We ran HSEsol on HgYCsTe$_{3}$ in Cmcm and found that its computed band gap E$_{g}$ is 1.68 eV. When FeBaSi in P4/nmm (non-spin-polarized) is calculated with r²SCAN+rVV10, the computed band gap E$_{g}$ is 0.00 eV. We ran HSE on Rb$_{2}$O$_{2}$ in Immm and found that its computed band gap E$_{g}$ is 3.39 eV. When PbClF in Fddd is calculated with HSE, the computed band gap E$_{g}$ is 4.31 eV. In experiments on PbClF (P4/nmm), the band gap is 5.2 eV (single crystal, reflection spectroscopy). When InSe in C2/m is calculated with vdW-DF3-opt2, the computed band gap E$_{g}$ is 0.83 eV. When InSe (phase not stated) is measured, the band gap is 1.2 eV (approximate). When PbLi$_{4}$O$_{4}$ in P$\bar{4}$3m is calculated with DD-r²SCANH with spin-orbit coupling, the computed band gap E$_{g}$ is 4.31 eV. When La$_{2}$Pb$_{2}$O$_{7}$ in Imma is calculated with r²SCAN, the computed band gap E$_{g}$ is 0.89 eV. When Cl in Cmce is calculated with HSE, the computed band gap E$_{g}$ is 3.80 eV. We ran DD-RSH-CAM with spin-orbit coupling on InTlBrCl in P2$_{1}$/m and found that its computed band gap E$_{g}$ is 2.31 eV. We ran HSE on CrLiPO$_{4}$ in Pnma and found that its computed band gap E$_{g}$ is 3.76 eV. When BaKAs in P6$_{3}$/mmc is calculated with HSE, the computed band gap E$_{g}$ is 1.11 eV. We ran r²SCAN on Eckstrom–Adcock carbide (Fe$_{7}$C$_{3}$) in P6$_{3}$mc and found that its computed band gap E$_{g}$ is 0.00 eV.